Simulation summary

BaSi₂O₅ (space group Pnma) | r²SCAN | band gap's slope at 300 K (by thermal expansion): -0.18 meV/K | band gap's zero point shift (by thermal expansion): -32 meV | band gap's shift at 300 K (by thermal expansion): -70 meV
LiSr₃NbO₆ (space group R3̄c) | r²SCAN | band gap's slope at 300 K (by vibrations at a fixed lattice): -0.70 meV/K | band gap's zero point shift (by vibrations at a fixed lattice): -590 meV | band gap's shift at 300 K (by vibrations at a fixed lattice): -690 meV
Ge(TeO₃)₂ (space group P2₁/c) | r²SCAN | band gap's slope at 300 K (by vibrations at a fixed lattice): -1.04 meV/K | band gap's zero point shift (by vibrations at a fixed lattice): -544 meV | band gap's shift at 300 K (by vibrations at a fixed lattice): -724 meV
Cu₂BeSnTe₄ (space group I4̄) | r²SCAN | band gap's slope at 300 K (by vibrations at a fixed lattice): -0.13 meV/K | band gap's zero point shift (by vibrations at a fixed lattice): -19 meV | band gap's shift at 300 K (by vibrations at a fixed lattice): -50 meV
hexagonal diamond Si (space group P63/mmc) | r²SCAN | band gap's slope at 300 K (by vibrations at a fixed lattice): -0.20 meV/K | band gap's zero point shift (by vibrations at a fixed lattice): -54 meV | band gap's shift at 300 K (by vibrations at a fixed lattice): -89 meV
zinc-blende GaN (space group F4̄3m) | r²SCAN | band gap's slope at 300 K (by thermal expansion): -0.09 meV/K | band gap's zero point shift (by thermal expansion): -50 meV | band gap's shift at 300 K (by thermal expansion): -62 meV
DyAlO₃ (space group Pnma) | r²SCAN (remark: 4f levels left out) | band gap's slope at 300 K (by vibrations at a fixed lattice): -0.74 meV/K | band gap's zero point shift (by vibrations at a fixed lattice): -578 meV | band gap's shift at 300 K (by vibrations at a fixed lattice): -694 meV
orthorhombic MgGeN₂ (space group Pna2₁) | r²SCAN | band gap's slope at 300 K (by thermal expansion): -0.13 meV/K | band gap's zero point shift (by thermal expansion): -70 meV | band gap's shift at 300 K (by thermal expansion): -88 meV
β-Al₂TiO₅ | r²SCAN | band gap's slope at 300 K (by vibrations at a fixed lattice): -0.39 meV/K | band gap's zero point shift (by vibrations at a fixed lattice): -624 meV | band gap's shift at 300 K (by vibrations at a fixed lattice): -667 meV
Ta3N5 (space group Cmcm) | r²SCAN | band gap's slope at 300 K: -0.10 meV/K | band gap's zero point shift: -156 meV | band gap's shift at 300 K: -168 meV | band gap's change from 0 to 300 K: -12 meV | mean electronic permittivity: 9.40
Cu2O (space group Pn-3m) | r²SCAN | band gap's slope at 300 K: -0.26 meV/K | band gap's zero point shift: -63 meV | band gap's shift at 300 K: -122 meV | band gap's change from 0 to 300 K: -59 meV | mean electronic permittivity: 8.30; vs observed: electronic permittivity = 6.46
Cu₂InGaS₄ (space group I4̄) | r²SCAN | band gap's slope at 300 K (by thermal expansion): -0.11 meV/K | band gap's zero point shift (by thermal expansion): -27 meV | band gap's shift at 300 K (by thermal expansion): -46 meV
Mg2GeO4 (space group Fd-3m) | r²SCAN | band gap's slope at 300 K: -0.78 meV/K | band gap's zero point shift: -618 meV | band gap's shift at 300 K: -726 meV | band gap's change from 0 to 300 K: -108 meV | mean electronic permittivity: 3.20
HfZr₃O₈ (space group P1) | r²SCAN | band gap's slope at 300 K (by vibrations at a fixed lattice): -0.63 meV/K | band gap's zero point shift (by vibrations at a fixed lattice): -508 meV | band gap's shift at 300 K (by vibrations at a fixed lattice): -603 meV
K2Ca(CO3)2 (space group R-3m) | r²SCAN | band gap's slope at 300 K (by vibrations at a fixed lattice): -0.98 meV/K | band gap's zero point shift (by vibrations at a fixed lattice): -702 meV | band gap's shift at 300 K (by vibrations at a fixed lattice): -860 meV
Cu2ZnSiS4 (space group Pc) | r²SCAN | band gap's slope at 300 K (by vibrations at a fixed lattice): -0.32 meV/K | band gap's zero point shift (by vibrations at a fixed lattice): -101 meV | band gap's shift at 300 K (by vibrations at a fixed lattice): -156 meV